Task: estimate the r2SCAN result for PtPd$_{2}$NiGe$_{4}$ (Pm, monoclinic) (-1.5% (001) biaxial strain).
Answer: density of electronic states g(E) within roughly 0.2 eV on either side of the Fermi level 0.308 states/eV per atom, strain energy 4.762 meV per atom and average in-plane stress (σ$_{xx}$ + σ$_{yy}$)/2 (tensile > 0) -3.347 GPa

Q: What does r2SCAN give for Zn4S3Se (P3m1) (+1.5% biaxial strain in the (11-20) plane, other dimensions held)?
A: The calculated VBM–CBM gap is 2.0 eV.

Task: estimate the LDA result for Na$_{9}$Sn$_{4}$ (Cmcm, orthorhombic) (+3% (001) biaxial strain).
Answer: density of electronic states g(E) within roughly 0.4 eV on either side of the Fermi level 0.288 states/eV per atom

Task: estimate the PBE result for WTiO$_{4}$ (Cmmm, orthorhombic) (-1% (100) biaxial strain).
Answer: average volume per atom 11 Å3/atom

Q: What does Stillinger-Weber (force field) give for Zn$_{5}$S$_{4}$Se (R3m, rhombohedral) (+1% [0001] uniaxial strain)?
A: The average volume per atom is 20 Å3/atom.

Task: estimate the HSE06 result for a two-dimensional crystal of dibismuth tritelluride.
Answer: calculated direct gap E$_{g}$,dir 1.713 eV

Q: What does PET-OMat-S (machine-learned potential) give for CaSrTi2O6 (Pmm2) (-1% biaxial strain in the (001) plane)?
A: The strain energy is 1.183 meV per atom and the average in-plane stress (σ$_{xx}$ + σ$_{yy}$)/2 (tensile > 0) is -1.241 GPa.

Task: estimate the PBE result for NbRh3 (Pm-3m).
Answer: average volume per atom 15 Å3/atom
Experiment gives it a volume of 14.43 Å³/atom (diffraction).